CaBi$_2$Te$_4$ (#166) / r²SCAN+rVV10 / calculated band gap 1.1 eV
ordered InTe$_{0.25}$Se$_{0.75}$ (#156) / DFT-HSE06 / calculated band gap 1.0 eV
sodium cyanate (NaOCN) (#160) / DFT-r2SCAN / calculated band gap 5.0 eV
NiSnSe (#29) / DFT-HSE06 / calculated band gap 0.0 eV
KSb(PO$_4$)$_2$ (#148), start: r²SCAN / GW (G0W0@r²SCAN) / calculated band gap 6.8 eV
Cs$_2$Tl$_2$V$_2$O$_7$ (#164) / DFT-HSE06 / calculated band gap 3.5 eV
YSbO3 (P21/c) / r²SCAN+rVV10 / calculated band gap 2.2 eV
BaAuH (#129) / r²SCAN+rVV10 / calculated band gap 0.0 eV
LiCaN (#131) / DFT-r2SCAN / calculated band gap 1.6 eV
WOSBr$_6$ (#5) / DFT-HSE06 / calculated band gap 1.2 eV
LaCoBN (#129) / DFT-r2SCAN / calculated band gap 0.0 eV
rhenium nitride tetrachloride (ReNCl$_4$) (#79) / DFT-HSE06 / calculated band gap 1.8 eV
FrLaO$_2$ (#166) / DFT-HSE06 / calculated band gap 3.8 eV
CsZnSb (#194) / DD-RSH-CAM with spin-orbit coupling / calculated band gap 1.0 eV
β-hafnium molybdate / DFT-HSE06 / calculated band gap 4.4 eV
CsNa2AsS4 (I-42m) / r²SCAN+rVV10 / calculated band gap 2.4 eV
Tl$_5$Te$_2$Br (#140) / DFT-r2SCAN / calculated band gap 0.4 eV
CaPbTi2O6 (R3) / G0W0 with spin-orbit coupling / calculated band gap 3.9 eV
YRh$_6$Si$_3$P (#187) / DFT-r2SCAN / calculated band gap 0.0 eV
IrTe$_3$ (#162) / DFT-HSE06 / calculated band gap 0.2 eV
CsTaTeO6 (P312) / DD-r²SCANH with spin-orbit coupling / calculated band gap 5.6 eV
NaTaMoO$_6$ (#8) / r²SCAN+rVV10 / calculated band gap 2.7 eV
SrAu$_4$ (#65) / r²SCAN+rVV10 / calculated band gap 0.0 eV
Rb$_2$Na$_2$BaP$_2$ (#166) / DFT-HSE06 / calculated band gap 0.7 eV
beta-NaFeO2-type magnesium tin nitride / r²SCAN+rVV10 / calculated band gap 1.6 eV [measured: MgSnN2 (alloy, Fm-3m): band gap = 2.3 eV]
H$_3$SI (#160) / DFT-HSE06 / calculated band gap 4.8 eV
Na$_5$CuPoO$_2$ (#123) / DFT-HSE06 / calculated band gap 2.2 eV
BaHgSnS$_4$ (#40) / evGW0 / calculated band gap 3.4 eV [measured: band gap = 2.77 eV (powder)]
calcium imide (CaNH) (#107) / DFT-HSE06 / calculated band gap 3.5 eV
SbCl$_4$F (#82) / r²SCAN+rVV10 / calculated band gap 1.9 eV
PbTh$_2$O$_2$ (#139) / DFT-r2SCAN / calculated band gap 0.0 eV
Na$_4$BeAs$_2$ (#166) / DFT-HSE06 / calculated band gap 1.3 eV